Simulation summary

[rev-vdW-DF2] BN [P-6m2, #187], two-dimensional (2D) nanosheet, number of layers: 2: calculated band gap = 4.38 eV [expt.: BN (P-6m2): optical gap 5.83 eV (film, 1 layer, UV-vis absorption)]
[HSE] In2GaPAs2(11-20) surface [P3m1, #156], 8.3 Å thick: electron affinity = 3.62 eV
[DFT-LDA] TiCu2, slab model of the (001) surface, ≈9-Å-thick layer with the outermost Cu substituted by Si, indices in the ordered crystal's lattice basis: density of electronic states g(E) within roughly 0.2 eV on either side of the Fermi level = 0.728 states/eV per atom
[GGA-PBEsol] PdSe2(010) surface [Pa-3, #205], 12.5 Å thick: electron work function = 5.06 eV [expt.: PdSe2 (puckered pentagonal layered, Pbca): work function 4.88 eV (film, 20 layers, Kelvin probe force microscopy)]
[r²SCAN] O'3-NaNiO2(100) surface, 10.0 Å thick: electron affinity = 5.57 eV
[GGA-PBE] Ga2AlP2As [P3m1, #156]: unit cell dimension a = 3.949 angstrom, unit cell dimension c = 9.668 angstrom
[revPBE] Cs2RbSn3Br9 [P-3m1, #164] (remark: doubtful: it includes the strain energy of another functional's geometry): enthalpy of mixing ΔH_mix from the Pm-3m end members CsSnBr3 and RbSnBr3 = 0.058 meV/atom
[optB88-vdW] MoSSe [P-3m1, #164], point defect Re_Mo, -3% biaxial strain in the (0001) plane (indexed on the ordered cell), 1 in 8 (remark: doubtful: it includes the strain energy of another functional's geometry): ΔE_sub = 1.61 eV